Ba2GaNbO6 [#123], fluorine incorporated on the oxygen sublattice (next to 1 Ga and 1 Nb), substituted fraction x = 1/24 by PBEsol -> calculated largest energy gap near the Fermi level 0.965 eV, calculated highest occupied to lowest unoccupied eigenvalue gap 0.000 eV
Sr3SbBr3 [#221], tin incorporated on the antimony sublattice, substituted fraction x = 1/4 by HSE06 -> calculated largest energy gap near the Fermi level 1.032 eV, net spin magnetization integrated over the cell 1 μ_B, largest local spin magnetic moment μ_spin 0.273 μ_B
hexagonal gallium(II) telluride [#194], iridium incorporated on the tellurium sublattice, substituted fraction x = 1/16 by vdW-DF3-opt1 -> calculated largest energy gap near the Fermi level 0.415 eV, calculated highest occupied to lowest unoccupied eigenvalue gap 0.000 eV; vs observed: GaTe (P63/mmc): smallest direct gap = 1.45 eV (film, optical transmission)
ordered Mg0.125Zn0.875S0.5Se0.5 [#1], neutral vacant zinc site (site 4 of 7), 32-atom simulation cell by PBEsol (remark: doubtful: the moment doesn't fit the electron count, so bands are partly filled on this k-mesh) -> calculated largest energy gap near the Fermi level 1.587 eV, calculated highest occupied to lowest unoccupied eigenvalue gap 0.000 eV